formula, space group, system, functional, result, experimental value
triclinic AtIBr, #2, -, HSE, calculated least direct gap 1.98 eV, -
cubic La3BiSe3, #221, -, HSE, calculated least direct gap 0.85 eV, -
monoclinic CsTlAg2Se2, #11, -, HSE, calculated least direct gap 1.78 eV, -
tetragonal CdAsP, #91, -, HSE, calculated least direct gap 1.16 eV, -
monoclinic RbNaCu2O4, #11, -, HSE, calculated least direct gap 3.07 eV, -
ZrTc2O6, P-31m, -, r²SCAN, calculated least direct gap 1.84 eV, -
monoclinic Sr4Hg5O8I2, #12, -, HSE, calculated least direct gap 2.73 eV, -
rhombohedral TiGeI6, #148, -, rev-vdW-DF2, calculated least direct gap 0.69 eV, -
RbTl2Br3, P-3m1, -, HSE, calculated least direct gap 3.71 eV, -
orthorhombic Be(HF2)F, #19, -, GGA-PBE, calculated least direct gap 8.02 eV, -
orthorhombic BaY2S4, #63, -, HSE, calculated least direct gap 2.45 eV, -
Ba3ThSe7, Imm2, -, HSE, calculated least direct gap 1.78 eV, -
orthorhombic Cs2TiTe3, #63, -, HSE, calculated least direct gap 1.17 eV, -
monoclinic HgPdO2, #12, -, HSE, calculated least direct gap 2.60 eV; density 9.35 g/cm³; energy above competing phases 42 meV/atom, -
Cs3AuPb4, Pmmn, -, HSE, calculated least direct gap 1.18 eV, -
SbSeI, F-43m, -, HSE, calculated least direct gap 2.07 eV, -
triclinic LiCoP2O7, #1, -, r²SCAN+U, calculated least direct gap 1.66 eV, -
monoclinic KVO3 (potassium metavanadate), #12, without spin polarization, r²SCAN, calculated least direct gap 3.42 eV, "KVO3 (Pbcm): band gap = 3.1 eV (powder, 295 K, diffuse reflectance)"
rhombohedral Li3Sc3Te2O12, #146, -, HSE, calculated least direct gap 5.54 eV, -
orthorhombic SrSiH2, #62, -, HSE, calculated least direct gap 0.13 eV, -
rhombohedral CsK2Ag3Sb2, #166, -, HSE, calculated least direct gap 1.59 eV, -
triclinic NaVTeO6, #1, without spin polarization, r²SCAN, calculated least direct gap 2.25 eV, -
Ra2AcBiO6, I4/m, -, r²SCANh, calculated least direct gap 3.80 eV; density 9.03 g/cm³; energy above competing phases -76 meV/atom, -
Y2S3, Fddd, -, HSE, calculated least direct gap 2.80 eV, "Y2S3 (monoclinic, P21/m): band gap = 2.58 eV"